DFT results

Crystal & Space group & Theory & Remark & Atomic volume [Å³ per atom] & experiment \\
\hline
AlB$_{3}$P$_{4}$ & P$\bar{4}$3m & GFN1-xTB (tight binding) & - & 14.3 & - \\
B1 cadmium selenide & - & PBEsol & - & 22.3 & CdSe (P63mc): volume 28.05 Å³/atom (diffraction) \\
chalcopyrite CdGeAs2 & I-42d & PBEsol & - & 25.0 & - \\
Zn4S3Te & Amm2 & LDA & - & 20.7 & - \\
gold & - & r2SCAN & - & 17.6 & volume 16.96 Å³/atom (diffraction) \\
W$_{2}$MoSiGe$_{5}$ & C2 & PW91 & - & 15.3 & - \\
Zn4SeS3 & P-43m & PBEsol & - & 20.0 & - \\
In$_{2}$PSb & R$\bar{3}$m & PET-OMAD-S (machine-learned potential) & - & 23.8 & - \\
palladium & - & SevenNet-l3i5 (machine-learned potential) & - & 15.5 & volume 14.75 Å³/atom (diffraction) \\
Cu$_{3}$TaSeS$_{3}$ & R3m & PBEsol & - & 20.5 & - \\
Ca$_{4}$PAsI$_{2}$ & C2/m & PET-MAD-S 1.6 (machine-learned potential) & - & 30.4 & - \\
Al$_{4}$SbAs$_{3}$ & P$\bar{4}$3m & MACE-MPA-0 (machine-learned potential) & - & 24.7 & - \\
Hf2Nb4B3C2 & C2 & PET-OMat-S (machine-learned potential) & - & 13.4 & - \\
Pb$_{2}$HfZrO$_{6}$ & Pmm2 & r2SCAN & - & 14.5 & - \\
BiAsF10 & P4/m & SevenNet-0+D3(BJ) (machine-learned potential) & - & 15.8 & - \\
zircon-type yttrium arsenate & I4$_{1}$/amd & r2SCAN & - & 13.2 & volume 12.40 Å³/atom (diffraction) \\
MnFe$_{3}$ & Cmmm & PBE & - & 11.3 & - \\
Na2HF & P4/mmm & PBEsol & - & 12.9 & - \\
Cd$_{4}$Te$_{3}$Se & P$\bar{4}$3m & bond-order (force field) & - & 32.3 & - \\
Cs$_{4}$SnS$_{4}$ & P$\bar{4}$3m & PBEsol & - & 36.9 & - \\
Hg2TeSe & P-4m2 & r²SCAN+D3(BJ)-ATM & - & 32.0 & - \\
MnFeO$_{3}$ & R3c & r2SCAN & not the ground state & 10.0 & - \\
Sr2CN2Cl2 & C2/m & PBEsol & - & 20.6 & volume 20.98 Å³/atom (diffraction) \\
In2GaAlSbAs3 & Cm & PBE & - & 28.1 & - \\
In$_{5}$AlP$_{6}$ & Pmm2 & PBEsol & - & 24.5 & - \\
HfTa$_{2}$ZrNbC$_{5}$ & Imm2 & PBEsol & - & 11.5 & - \\
HfZrN2 & C2/m & PBE & - & 11.9 & - \\
TiTaSi$_{4}$ & P2$_{1}$/m & PET-MAD-S 1.6 (machine-learned potential) & - & 14.3 & - \\
CdMgSe2 & Pmc21 & PET-OMat-S (machine-learned potential) & - & 28.4 & - \\
Hf$_{3}$TiC$_{2}$N$_{2}$ & P4mm & PET-OMAD-S (machine-learned potential) & - & 11.4 & - \\
TaVN$_{2}$ & P321 & PET-OMAD-S (machine-learned potential) & - & 10.3 & - \\
InAlS$_{3}$ & R32 & PET-MAD-S 1.6 (machine-learned potential) & - & 19.7 & - \\